Compound  Space group  System  Theory  Remark  Highest Γ-point phonon frequency [cm-1]  experiment
CaLiH₃  Pm3̄m, #221  -  PBEsol+D3(BJ)  without LO-TO splitting  1329  -
wurtzite ZnS  -  biaxially strained by -1.5% in the (112̄0) plane  Stillinger-Weber (force field)  without LO-TO splitting  478  unstrained ZnS (F-43m): highest zone-centre phonon 277.5 cm⁻¹ (16 K, Raman scattering)
Ag₃Hf₅  P4/mmm, #123  -  PET-OMat-S (machine-learned potential)  without LO-TO splitting  155  -
antiferrodistortive TiSrO₃  -  biaxially strained by -1% in the (001) plane  PBEsol  without LO-TO splitting  829  unstrained TiSrO3 (cubic perovskite, Pm-3m): highest zone-centre phonon 546 cm⁻¹ (earlier experimental reports)
TaO2  I41/a  +1.5% shear strain between [110] and [001]  HSE06  without LO-TO splitting  837  -
Lu2Cu2S5  P42/m  -  PET-OMat-S (machine-learned potential)  without LO-TO splitting  328  -
WCaF₆  Fm3̄m, #225  -  PET-OMat-S (machine-learned potential)  without LO-TO splitting  626  -
Au₃MnTi₄  P4/mmm, #123  -  MACE-MPA-0 (machine-learned potential)  without LO-TO splitting  213  -
Ca₂Cs₂AsSb  P4mm, #99  -  r²SCAN  without LO-TO splitting  205  -
Sn₄Cu₂Au  C2/m, #12  -  PET-OMAD-S (machine-learned potential)  without LO-TO splitting  162  -
IrPTe  P21/c  -  PBEsol  without LO-TO splitting  434  -
Fe5Pt4Ni  P4/mmm  -  PBEsol  without LO-TO splitting  279  -